Calculated properties

1. HfFe6Ga6 in Immm, +3% biaxial strain in the (001) plane, other dimensions held: LDA average DOS within approximately ±0.4 eV of the Fermi level 0.686 states/eV per atom, spin polarization around the Fermi energy -28.84 %, largest local magnetic moment (spin contribution) 1.754 Bohr magnetons, strain energy 26.89 meV per atom, average of the two in-plane principal stresses (tension taken as positive) 10.73 GPa
2. Ru2PtAg intermetallic in P3m1, -1.5% biaxial strain in the (0001) plane: PBEsol (remark: doubtful) strain energy 12.06 meV per atom
3. MgLu2Ga intermetallic in Fm-3m: r²SCAN+rVV10 C44 63.93 GPa, νH 0.250
4. ordered Cd0.25Zn0.75Te in Cm, -2.25% biaxial strain in the (001) plane: WC calculated band gap 1.01 eV
5. Be3Cd2Zn2S7 in R3m: PBEsol electron effective mass 0.26 m_e
6. Ga4AlAs2Sb3 in R3m: PET-MAD-S 1.6 (machine-learned potential) lowest q = 0 optical phonon frequency ν_opt (minus sign if imaginary) 37.33 cm⁻¹
7. InGa2B3N6 in P3m1, at 4.5 GPa: PET-MAD-S 1.6 (machine-learned potential) V/N 9.0 Å^3/atom
8. rocksalt HfC: PBEsol (remark: without LO-TO splitting) ω_max(Γ) 457 cm⁻¹
9. LaAg intermetallic in Pm-3m: r2SCAN V/N 27.8 Å^3/atom [measured: volume = 26.58 Å³/atom (diffraction)]
10. ReMoSSe3 in P3m1: LDA magnetization M 0.00 μB per atom
11. lead titanium tin oxide Pb3Ti2SnO9 in Pm, +2.25% biaxial strain in the (001) plane: PBEsol V/N 13.3 Å^3/atom
12. Y5InN6 in C2/m: PBE (remark: doubtful: it includes the strain energy of another functional's geometry) formation enthalpy -1.37 eV per atom
13. VF2 in P42/mnm: TPSS magnetization M 1.00 μB per atom
14. hafnium zirconium titanium oxide Hf2ZrTiO8 in P-42m: PBEsol static dielectric constant ε0 31.2
15. TaW3Ag intermetallic in Cm, at 2.5 GPa: r2SCAN longest Ag bond length in the first coordination shell 3.225 angstrom, (V − V0)/V0 -1.002 %
16. L10 MnPd, +5.4% shear strain between [100] and [001]: LAK (remark: doubtful: the run may have ended in a false, metastable or unconverged electronic or spin state) average DOS within approximately ±0.4 eV of the Fermi level 0.320 states/eV per atom
17. cubic perovskite YAlO3: PBE0@PBE calculated band gap 5.42 eV
18. MoSi2-type Au2Al, at 8 GPa: SevenNet-0 (machine-learned potential) lowest q = 0 optical phonon frequency ν_opt (minus sign if imaginary) 61.42 cm⁻¹
19. titanium vanadium cobalt silicide TiVCo2Si2 in Pmc21, +2.4% uniaxial strain along [001], other dimensions held: PET-OMat-S (machine-learned potential) strain energy 6.203 meV per atom, uniaxial tensile stress (negative in compression) 6.568 GPa
20. ordered WGe0.5Si1.5 in Amm2, -1.5% biaxial strain in the (001) plane: PBEsol longest Si bond length in the first coordination shell 2.717 angstrom, out-of-plane strain ε⊥ for the (001) orientation 0.638 %
21. Pb4C3Ge in P63mc: LAK average DOS within approximately ±0.4 eV of the Fermi level 0.215 states/eV per atom
22. Cu2InScO4 in C2/m: MACE-MPA-0 (machine-learned potential) Hill-averaged shear modulus GH 34.54 GPa, E_Hill 94.45 GPa, νH 0.367, polycrystalline P-wave velocity 5.573 km/s, transverse elastic wave velocity in the polycrystal 2.554 km/s, Debye temperature ΘD from the average sound velocity 357.7 K
23. yttrium tantalum niobium oxide Y6TaNbO14 in C2/m, +1.5% biaxial strain in the (010) plane, other dimensions held: SevenNet-l3i5+D3(BJ) (machine-learned potential) strain energy 7.452 meV per atom, average of the two in-plane principal stresses (tension taken as positive) 5.754 GPa
24. Mn2FeCo3Ni6 intermetallic in Pmm2, -0.8% biaxial strain in the (001) plane: PBE V/N 11.1 Å^3/atom
25. scandium zinc boride ScZn3B in Pm-3m: SCAN formation enthalpy 0.20 eV per atom
26. Hg2AsCl in P3m1: LAK (remark: doubtful: it includes the strain energy of another functional's geometry) formation enthalpy -0.14 eV per atom
27. WC-type MoP, +2.4% biaxial strain in the (0001) plane: PBE average DOS within approximately ±0.2 eV of the Fermi level 0.479 states/eV per atom, mean magnitude of the group velocity on the Fermi surface 5.290 10⁵ m/s, strain energy 18.37 meV per atom, average of the two in-plane principal stresses (tension taken as positive) 8.188 GPa
28. GeSi2O6 in C2, +3% uniaxial strain along [100]: PET-OMat-S (machine-learned potential) (remark: without LO-TO splitting) ω_max(Γ) 1093 cm⁻¹
29. WMoSe3Te, 2D slab, +1.5% uniaxial strain in its plane, at right angles to a shortest lattice vector: RPBE (remark: doubtful) EA 3.93 eV
30. lead calcium iodide Pb2CaI6 in P3m1, +1.5% biaxial strain in the (0001) plane: r²SCAN+D3(BJ) calculated lowest direct band-gap energy E_dir 2.683 eV
31. Cd2Mg2S3Te in Pmmm: r²SCAN+D4 V/N 21.1 Å^3/atom
32. CoNiSn8 intermetallic in C222: MACE-MPA-0 (machine-learned potential) formation enthalpy -0.08 eV per atom